* tetragonal lithium tetraborate (#110): r²SCAN atomic volume 9 Å³ per atom; vs observed: volume 8.89 Å³/atom (diffraction)
* tetragonal cesium uranate (#139): r²SCAN atomic volume 21 Å³ per atom
* trigonal calcium metaniobate (#162): r²SCAN atomic volume 13 Å³ per atom; vs observed: CaNb2O6 (Pbcn): volume 12.41 Å³/atom (diffraction)
* LaNb7O19 (P321): r²SCAN atomic volume 13 Å³ per atom; vs observed: volume 12.58 Å³/atom (diffraction)
* SnGe3O8 (Immm): r²SCAN atomic volume 10 Å³ per atom
* Pb3Ga3SbSi2O14 (P321): r²SCAN atomic volume 13 Å³ per atom
* CaZrGe2O7 (C2): r²SCAN atomic volume 13 Å³ per atom
* Ba2LaSbO6 (C2/m): r²SCAN atomic volume 16 Å³ per atom
* orthorhombic MnCrVO₄ (#74): r2SCAN+U atomic volume 11 Å³ per atom
* tetragonal Ba₂HfSe₂S₂ (#139): r2SCAN+rVV10 atomic volume 28 Å³ per atom
* Sr3V2O3S4 (P63): r²SCAN atomic volume 20 Å³ per atom
* tetragonal Sr₃SnTe₄ (#123): r2SCAN+rVV10 atomic volume 36 Å³ per atom
* triclinic AgCrF₆ (#2): r2SCAN+U atomic volume 13 Å³ per atom
* orthorhombic Cu₂OF₂ (#72): r²SCAN atomic volume 11 Å³ per atom
* orthorhombic Ti₃SnO₈ (#71): r²SCAN atomic volume 11 Å³ per atom
* RbLi(BH4)2 (Cmc21): r²SCAN atomic volume 10 Å³ per atom
* europium stannate pyrochlore: r²SCAN atomic volume 13 Å³ per atom
* monoclinic CsSbO₂ (#15): r²SCAN atomic volume 24 Å³ per atom
* monoclinic CuAuSe₄ (#11): r²SCAN atomic volume 23 Å³ per atom; vs observed: volume 21.67 Å³/atom (diffraction)
* tetragonal Ba₄Ti₃O₁₀ (#139): r²SCAN atomic volume 14 Å³ per atom
* rhombohedral ScInS₂ (#160): r²SCAN atomic volume 23 Å³ per atom
* monoclinic Y₂Cr₂C₃ (#12): r²SCAN atomic volume 13 Å³ per atom
* hexagonal zinc indium sulfide (#164): r2SCAN+rVV10 atomic volume 23 Å³ per atom; vs observed: volume 22.63 Å³/atom (diffraction)
* orthorhombic RbCu₂I₃ (#63): r2SCAN+rVV10 atomic volume 33 Å³ per atom
* orthorhombic CdSiN₂ (#33): r²SCAN atomic volume 12 Å³ per atom
* Tl2V8O21 (C2/m): r²SCAN atomic volume 13 Å³ per atom
* trigonal gadolinium trihydride: r²SCAN atomic volume 10 Å³ per atom; vs observed: volume 10.13 Å³/atom (diffraction)
* Ag2GeSeS2 (Cmc21): r²SCAN atomic volume 24 Å³ per atom
* monoclinic CaNiOTe (#11): r²SCAN atomic volume 18 Å³ per atom
* monoclinic Bi₃ZrNbO₉ (#4): r²SCAN atomic volume 14 Å³ per atom
* triclinic CaCr₂F₁₂ (#2): r2SCAN+U+rVV10 atomic volume 13 Å³ per atom
* BaAlF5 (P212121): r²SCAN atomic volume 13 Å³ per atom; vs observed: volume 13.55 Å³/atom (diffraction)